DFT results

When a film with its surfaces parallel to the (110) planes of Ga2Cs2As2O (about 8 Å thick, orientation given in the ordered crystal's axes, with rubidium in place of the outermost cesium) is calculated with TASK, the IP is 3.18 eV. We ran rev-vdW-DF2 on a 2D sheet of AlSCl (P3m1) (thickness of 3 layers) (remark: doubtful) and found that its IP is 7.90 eV. We ran GGA-PBEsol on the (101) surface of Cu2ZnI4 (I-42m) (5.3 Å film) and found that its IP is 5.31 eV. We ran HSEsol on the (11-20) surface of HgZn2S3 (R3m) (5.8 Å film) and found that its IP is 6.66 eV. We ran r²SCAN on the (010) surface of double perovskite Ca2FeOsO6 (P21/c) (11.0 Å film) (remark: doubtful: the run may have ended in a false, metastable or unconverged electronic or spin state) and found that its IP is 4.96 eV. We ran GGA-PBEsol on a Ga5N2P3(100) slab (Imm2) (3.6 Å thick layer) and found that its IP is 5.80 eV. We ran vdW-DF-cx on an InFrO2(110) slab (I-42d) (20.2 Å thick layer) (remark: doubtful: the cell may not be fully relaxed) and found that its IP is 4.46 eV. When a Cs2NH5(010) slab (Cm) (10.9 Å thick layer) is calculated with TASK, the IP is 3.00 eV. When a 2D sheet of PtVSe4 (C2/m) (1 ML) is calculated with BEEF-vdW (remark: doubtful: the cells may differ in a second way, such as a distortion that only some of them made, so their differences needn't come from the stated change), the IP is 5.12 eV. We ran HISS on a 2D sheet of USeO5 (P21/m) (thickness of 2 layers) and found that its IP is 8.68 eV. When a 2D sheet of Sb2AsS2 (C2/m) (1 ML) is calculated with r2SCAN+D3(BJ), the IP is 4.62 eV. In the lab, WS2 (R3m) shows an ionisation energy of 5.74 eV (film, 1 layer). When a sheet of 2H-WS2 (P63/mmc) (4 layers) is calculated with rev-vdW-DF2, the IP is 5.38 eV. When the (001) surface of Li9BiSb2 (Immm) (20.8 Å film) is calculated with HSE, the IP is 4.04 eV. We ran WC on the (11-20) surface of CaHgI2 (R-3m) (15.4 Å film) and found that its IP is 4.45 eV. When a 2D sheet of In2Si2TeS5 is calculated with PBEsol+D3(BJ) (remark: doubtful), the IP is 6.14 eV. We ran r²SCAN on a MgS2(001) slab (Pa-3) (15.2 Å thick layer) and found that its IP is 5.82 eV. When a SnPb4Se4Te(11-20) slab (R-3m) (6.5 Å thick layer) is calculated with r²SCAN, the IP is 4.14 eV. We ran LDA on a rubidium hexafluorobismuthate(11-20) slab (R-3) (15.7 Å thick layer) and found that its IP is 9.97 eV. We ran r²SCAN on a GaBi3O6(001) slab (P21/c) (12.2 Å thick layer) (remark: doubtful: the cells may differ in a second way, such as a distortion that only some of them made, so their differences needn't come from the stated change) and found that its IP is 4.86 eV. We ran MS-PBEl on a Ga2BAs3(100) slab (I-4m2) (7.5 Å thick layer) and found that its IP is 4.59 eV. We ran r2SCAN+D3(BJ) on a sheet of Hf2ZrS3Se3 (P31m) (1 layer) (remark: doubtful) and found that its IP is 6.19 eV. When the (010) surface of Sn5S6 (C2/m) (16.9 Å film) is calculated with HSE, the IP is 5.21 eV. When a Ca3STe2(11-20) slab (P-3m1) (8.6 Å thick layer) is calculated with GGA-PBEsol, the IP is 4.47 eV. We ran HSE12s on a sheet of ZrSnS4 and found that its IP is 7.41 eV. We ran r2SCAN+D4 on an InCuO3(11-20) slab (R3m) (6.8 Å thick layer) and found that its IP is 5.96 eV. When the (100) surface of Pb2Sn2SeTe3 (C2/m) (21.8 Å film) is calculated with BEEF-vdW, the IP is 4.90 eV. We ran HSE12s on a neutral bromine monovacancy in a sheet of YFBr2 (calculated in a cell of 36 atoms) (remark: doubtful) and found that its IP is 3.93 eV. When a ZnCa5O6(010) slab (C2/m) (10.0 Å thick layer) is calculated with LDA, the IP is 3.83 eV. We ran GGA-PBEsol on a Cd2STe(100) slab (Pmn21) (10.9 Å thick layer) and found that its IP is 5.57 eV. We ran TASK on a Hg2SSe(110) slab (I-42d) (6.4 Å thick layer) and found that its IP is 5.59 eV. We ran r2SCAN+rVV10 on a CoBaTe2O8(100) slab (C2/m) (12.7 Å thick layer) and found that its IP is 5.23 eV. We ran r2SCAN+rVV10 on the (001) surface of LuPO4 (I41/a) (13.7 Å film) and found that its IP is 7.62 eV.